- galenobismutite (PbBi2S4): r2SCANh (remark: it relaxed far from the starting structure) volume 26.0 Å³/atom; vs measured: volume = 25.19 Å³/atom (diffraction)
- B2 RhAl (space group Pm-3m): rVV10 volume 13.8 Å³/atom
- rhombohedral indium(III) fluoride (space group No. 167): r²SCAN volume 14.8 Å³/atom; vs measured: volume = 15.19 Å³/atom (diffraction)
- BaIn2O4 (space group P21/c): rev-vdW-DF2 volume 15.0 Å³/atom; vs measured: volume = 14.68 Å³/atom (diffraction)
- mullite-type Bi2Fe4O9: GGA-PBE volume 14.0 Å³/atom; vs measured: volume = 13.34 Å³/atom (diffraction)
- AlB2-type lutetium diboride (space group No. 191): MACE-MPA-0 (a learned potential that was trained on PBE), at its own relaxed structure and not DFT's volume 11.2 Å³/atom; vs measured: volume = 11.26 Å³/atom (diffraction)
- spinel mercury chromium sulfide: HSE06+D3 (remark: D3 may have made this false) volume 18.8 Å³/atom
- orthorhombic GdScS3 (space group No. 62): optB86b-vdW volume 21.2 Å³/atom; vs measured: volume = 21.24 Å³/atom (diffraction)
- cubic SrF2 (space group Fm-3m): r2SCAN+D3 volume 16.0 Å³/atom; vs measured: volume = 15.54 Å³/atom (diffraction)
- orthorhombic Ba2BiInSe5 (space group No. 36): PBE0 volume 30.9 Å³/atom; vs measured: volume = 30.29 Å³/atom (293 K, diffraction)
- tetragonal RbPb2Br5 (space group No. 140): r2SCAN+rVV10 volume 31.7 Å³/atom; vs measured: volume = 32.05 Å³/atom (diffraction)
- orthorhombic RbCu2VS4 (space group No. 40): vdW-DF3-opt2 volume 22.1 Å³/atom; vs measured: volume = 22.71 Å³/atom (293 K, diffraction)
- monoclinic potassium triborate (space group No. 14): r2SCAN+D3 volume 11.8 Å³/atom
- cementite (iron carbide) (space group No. 62): HSE06+D3 volume 9.8 Å³/atom; vs measured: volume = 9.68 Å³/atom (180 K, diffraction)
- Sr2PbO4-type cadmium orthostannate: PBE+D3 volume 12.9 Å³/atom; vs measured: volume = 12.51 Å³/atom (diffraction)
- AgSbO3 (space group Fd-3m): vdW-DF2 volume 15.0 Å³/atom; vs measured: volume = 13.44 Å³/atom (298 K, diffraction)